Cu3(SeO3)2Cl2 (P-1): calculated and measured properties

Volume: calculated: DFT-r2SCAN 15.75 Å³/atom; r2SCAN+U 15.7 Å³/atom | expt.: 15.50 Å³/atom (diffraction)